Benchmark for BiI3-type VBr3

Cohesive energy
- calculated, r²SCAN+rVV10: 3.51 eV/atom
- expt.: 3.36 eV per atom (heats of formation)

Lattice constant a
- calculated, rev-vdW-DF2: 6.33 Å
- expt.: 6.4 Å
- expt.: 6.382 Å (rhombohedral BiI3 type, single crystal, 300 K, hexagonal setting, single-crystal neutron diffraction)
- expt.: 6.371 Å (rhombohedral BiI3-type, 100 K, hexagonal setting, X-ray diffraction)

Formation energy
- calculated, optB88-vdW: -0.933 eV/atom
- calculated, r²SCAN+rVV10: -1.164 eV/atom
- expt.: -433.5 kJ/mol, or -1.123 eV/atom (formation enthalpy, 298 K)
- expt.: -447.9 kJ/mol, or -1.161 eV/atom (formation enthalpy, 298 K)
- expt.: -107 kcal/mol, or -1.16 eV/atom (formation enthalpy, 298 K)
- expt.: -446 kJ/mol, or -1.156 eV/atom (formation enthalpy, 298.15 K)